{"formula": "InBiTeSe", "sg": "#166", "case": "2 + 2 superlattice", "xc": "DFT-PBEsol", "volume [Å³ per atom]": 29.6}
{"formula": "YNiPtB2C", "sg": "#67", "case": "1 + 1 superlattice", "xc": "DFT (r2SCAN)", "density of states within about 0.4 eV of the Fermi level [states/eV per atom]": 0.358}
{"formula": "CsCl-type ruthenium monosilicide", "sg": "#221", "xc": "rSCAN", "remark": "doubtful: it includes the strain energy of another functional's geometry", "formation energy [eV per atom]": -0.61, "experimental value": "RuSi (phase not stated): formation enthalpy = -84.5 kJ/mol (298 K)"}
{"formula": "MgZrCo2Ni2", "sg": "#115", "case": "2 + 2 superlattice", "xc": "DFT (r2SCAN)", "remark": "doubtful", "formation energy [eV per atom]": -0.27}
{"formula": "B2 VRu", "xc": "PET-OMat-S (machine-learned potential)", "volume [Å³ per atom]": 13.6, "experimental value": "volume = 13.37 Å³/atom (diffraction)"}
{"formula": "Hf6SnGeN2", "sg": "#38", "case": "1 + 1 superlattice", "xc": "DFT-PBEsol", "volume [Å³ per atom]": 16.4}
{"formula": "L10 VRh", "xc": "DFT (LDA)", "density of states within about 0.4 eV of the Fermi level [states/eV per atom]": 1.093}
{"formula": "Ga4P2SbAs", "sg": "Pm", "case": "2 + 2 superlattice", "xc": "DFT-PBEsol", "volume [Å³ per atom]": 22.6}
{"formula": "RbKNb2O6", "sg": "#38", "case": "1 + 1 superlattice", "xc": "evGW0@PBEsol", "theoretical band gap [eV]": 4.24}
{"formula": "LiNbO3-type zinc tin trioxide", "xc": "DFT-PBEsol", "hole mass (harmonic mean over directions) [m_e]": 2.191}
{"formula": "NbNiPd", "sg": "#59", "case": "2 + 2 superlattice", "xc": "DFT-PBEsol", "density of states within about 0.4 eV of the Fermi level [states/eV per atom]": 0.695}
{"formula": "HgGeBi2", "sg": "#122", "xc": "OFR2", "density of states within about 0.4 eV of the Fermi level [states/eV per atom]": 0.248}
{"formula": "Na2SrS2", "sg": "#164", "xc": "DFT-PBEsol", "formation energy [eV per atom]": -1.50}
{"formula": "CsTlPdSe2", "sg": "#44", "xc": "r²SCAN+rVV10", "formation energy [eV per atom]": -0.73}
{"formula": "LaFeGe", "sg": "P4/nmm", "xc": "hybrid DFT (HSE06)", "bulk modulus [GPa]": 58}
{"formula": "Mn2Fe4SiGe", "sg": "P4/mmm", "case": "1 + 1 superlattice", "xc": "WC", "volume [Å³ per atom]": 11.4}